Computed values

Ta4Nb2C5 [#12] was studied in DFT-r2SCAN, where its resistivity at 300 K equals 34.4 μΩ cm.
Sc6Ru5Ag [#71] was studied in DFT-r2SCAN, where its resistivity at 300 K equals 8.4 μΩ cm.
YRhAl [Pnma] was studied in DFT-PBEsol, where its resistivity at 300 K equals 42.4 μΩ cm.
Within DFT-r2SCAN, Sc3AgS [#62] is found to have a resistivity at 300 K of 96.0 μΩ cm.
Within DFT-r2SCAN, TaGa3 [I4/mmm] is found to have a resistivity at 300 K of 26.1 μΩ cm.
Within DFT-r2SCAN, NbPd2Te3 [#11] is found to have a resistivity at 300 K of 131.8 μΩ cm.
Within DFT-r2SCAN, ScIrSi [Pnma] is found to have a resistivity at 300 K of 74.9 μΩ cm.
Within DFT-r2SCAN, ThIr2Ge2 [P4/nmm] is found to have a resistivity at 300 K of 69.0 μΩ cm.
Ca4Cu [#12] was studied in DFT-r2SCAN, where its resistivity at 300 K equals 21.9 μΩ cm.
La4SnTe3 [#139] was studied in DFT-r2SCAN, where its resistivity at 300 K equals 28.4 μΩ cm.
V4BC2 [#63] was studied in DFT-r2SCAN, where its resistivity at 300 K equals 63.8 μΩ cm.
Y5Se4S [R-3m] was studied in DFT-PBEsol, where its resistivity at 300 K equals 34.9 μΩ cm.
ScNi4Sn [#216] was studied in DFT-r2SCAN, where its resistivity at 300 K equals 51.6 μΩ cm.
Within DFT-r2SCAN, Ta4Ga2C [#55] is found to have a resistivity at 300 K of 45.5 μΩ cm.
TiNb4Mo3 [#47] was studied in DFT-r2SCAN, where its resistivity at 300 K equals 18.9 μΩ cm.
LaPt8As2 [C2/m] was studied in DFT-r2SCAN, where its resistivity at 300 K equals 39.1 μΩ cm.
Within DFT-r2SCAN, YRuB2 [Pnma] is found to have a resistivity at 300 K of 213.6 μΩ cm.
Within DFT-r2SCAN, LaGeSb [#63] is found to have a resistivity at 300 K of 21.9 μΩ cm.
Within DFT-r2SCAN, Ag3ZnIn [P21/m] is found to have a resistivity at 300 K of 7.4 μΩ cm.
ScTi2N3 [#139] was studied in DFT-PBEsol, where its resistivity at 300 K equals 22.1 μΩ cm.
TaMoBeB [#38] was studied in DFT-r2SCAN, where its resistivity at 300 K equals 18.8 μΩ cm.
Within DFT-r2SCAN, Tm2Zn17 [#166] is found to have a resistivity at 300 K of 17.2 μΩ cm.
Within DFT-PBEsol, HfTi2 [#191] is found to have a resistivity at 300 K of 44.9 μΩ cm.
Within DFT-r2SCAN, rock-salt ThC [Fm-3m] is found to have a resistivity at 300 K of 52.7 μΩ cm. As measured, it has a resistivity of 25 μΩ cm (298 K, 0.25% free carbon).
Ho3Cd8 [#166] was studied in DFT-r2SCAN, where its resistivity at 300 K equals 35.4 μΩ cm.
AlB2 [#191] was studied in DFT-PBEsol, where its resistivity at 300 K equals 3.6 μΩ cm.
Na2Pd2Sb [#15] was studied in DFT-r2SCAN, where its resistivity at 300 K equals 29.8 μΩ cm.
Within DFT-r2SCAN, IrTe2 [P-3m1] is found to have a resistivity at 300 K of 45.4 μΩ cm. As measured, IrTe2 (C2/m) has a resistivity of 120 μΩ cm (polycrystal, 300 K, PPMS resistivity).
Nb8InC4 [C2/m] was studied in DFT-r2SCAN, where its resistivity at 300 K equals 67.8 μΩ cm.
CaRuB [P4/nmm] was studied in DFT-r2SCAN, where its resistivity at 300 K equals 19.9 μΩ cm.
α-Ca was studied in DFT-r2SCAN, where its resistivity at 300 K equals 6.3 μΩ cm. Experimentally, Ca (Fm-3m) has a resistivity of 3.43 μΩ cm (293 K).
Ti2CN [#166] was studied in DFT-r2SCAN, where its resistivity at 300 K equals 13.0 μΩ cm.